Calculated properties

crystal  space group  system  functional  V/N [Å³/atom]  expt.
YPb2  No. 63  biaxially strained by +0.75% in the (100) plane  DFT-HSE06  29  unstrained YPb2 (Cmcm): volume = 27.77 Å³/atom (diffraction)
InAl3N2As2  No. 8  -  HSEsol  16  -
Au3Ni2In  No. 187  -  DFT-PBEsol  16  -
Hf3WN4  No. 65  -  DFT-r2SCAN  11  -